r2SCAN run on CaZrO3 [Cm], -2.4% biaxial strain in the (010) plane finished: volume = 12.7 A^3/atom [measured: unstrained CaZrO3 (Pm-3m): volume = 12.99 Å³/atom (diffraction)]